YClBr2 (C2/m), +1.5% biaxial strain in the (001) plane by HSE06+D3 -> theoretical electronic band gap 5.4 eV
tetragonal NbTiZn2 (P4/mmm), under uniaxial strain of -2% in the [100] direction by OFR2 -> theoretical electronic band gap 0.0 eV
hexagonal N6RuW5 (P-6m2) by DFT-HSE06 -> theoretical electronic band gap 0.0 eV
orthorhombic BiF3Fr2H3Rb (Fmm2) by DFT-PBEsol -> theoretical electronic band gap 1.8 eV
InSiS3 (P-31m), +0.5% biaxial strain in the (0001) plane by rVV10 -> theoretical electronic band gap 0.8 eV
CuSc2O (R3m), +3% biaxial strain in the (0001) plane by WC -> theoretical electronic band gap 0.0 eV
rhombohedral MgS (R3m) by DFT-HSE06 -> theoretical electronic band gap 4.6 eV
hexagonal Sc2Si (P-62m), in the unit cell of Ti2Si by DFT-PBEsol -> theoretical electronic band gap 0.0 eV
trigonal ClF2K3 (P-3m1) by B3LYP -> theoretical electronic band gap 6.4 eV
hexagonal MoSiTi (P-62m) by DFT-HSE06 -> theoretical electronic band gap 0.0 eV
hexagonal AsCuLa (P63/mmc) by DFT-HSE06 -> theoretical electronic band gap 0.0 eV
triclinic Bi4O7 (P-1), -3% (100) biaxial strain by DFT-HSE06 -> theoretical electronic band gap 2.1 eV; vs measured: unstrained Bi4O7 (P-1): band gap = 1.89 eV (optical gap quoted from earlier work)
tetragonal CaCo2SiSn (I4mm) by HISS -> theoretical electronic band gap 0.0 eV
rhombohedral BiBr6CsLi2 (R-3) by DFT-PBEsol -> theoretical electronic band gap 3.3 eV
orthorhombic AgSrZn (Imm2) by DFT-HSE06 -> theoretical electronic band gap 0.0 eV
ZrAuGa (F-43m), +0.75% uniaxial strain along [001] by PBEsol+SOC -> theoretical electronic band gap 0.4 eV
monoclinic N3NbVZr (Cm) by DFT-PBEsol -> theoretical electronic band gap 0.0 eV
normal spinel Al2MgO4, -2.4% biaxial strain parallel to (111), zero out-of-plane strain by GLLB-SC -> theoretical electronic band gap 9.5 eV
monoclinic Cu3In2O6Sc (C2/m) by DFT (LDA) -> theoretical electronic band gap 1.0 eV
LaAuGa6 (P4/mmm) by DFT-PBEsol -> theoretical electronic band gap 0.0 eV
orthorhombic Au2MoTa (Pmmm) by DFT-HSE06 -> theoretical electronic band gap 0.0 eV
FeSi (P6/mmm) by DFT-r2SCAN -> theoretical electronic band gap 0.0 eV; vs measured: FeSi (P213): band gap = 0.04 eV (approximate, correlated semiconductor, low-temperature gap)
trigonal HfS4Sn (P3m1), -1.5% (0001) biaxial strain by PBE0-1/3 -> theoretical electronic band gap 3.0 eV
cubic AgLiNaSb (F-43m) by DFT-PBEsol -> theoretical electronic band gap 0.0 eV
zincblende MgTe, under +4.5% shear between [001] and [110] by DFT-HSE06 -> theoretical electronic band gap 3.1 eV; vs measured: unstrained MgTe (F-43m): band gap = 3.67 eV (2 K)
tetragonal LaO2 (I4/mmm), in the unit cell of LaN2 by DFT-HSE06 -> theoretical electronic band gap 0.0 eV
orthorhombic Be4CdSSe4 (Imm2) by DD-RSH-CAM -> theoretical electronic band gap 4.1 eV
cubic Na3Sb (Fm-3m), +1% uniaxial strain along [001], other dimensions held by revM06 -> theoretical electronic band gap 2.6 eV; vs measured: Na3Sb (hexagonal, Na3As type, P63/mmc): band gap = 1.1 eV (n-type)
hexagonal GeMn (P6/mmm) by DFT-r2SCAN -> theoretical electronic band gap 0.0 eV; vs measured: GeMn (P213): band gap = 0 eV (a metal, no gap)
rhombohedral NaSbSe2 (R-3m) by DFT-HSE06 -> theoretical electronic band gap 1.1 eV; vs measured: NaSbSe2 (Fm-3m): band gap = 1.3 eV (298 K, approximate)
β-W by HISS -> theoretical electronic band gap 0.0 eV; vs measured: band gap = 0 eV (β, a metal, no gap)
AgO2F6 (P-1), at 1 GPa by HSE12s -> theoretical electronic band gap 3.3 eV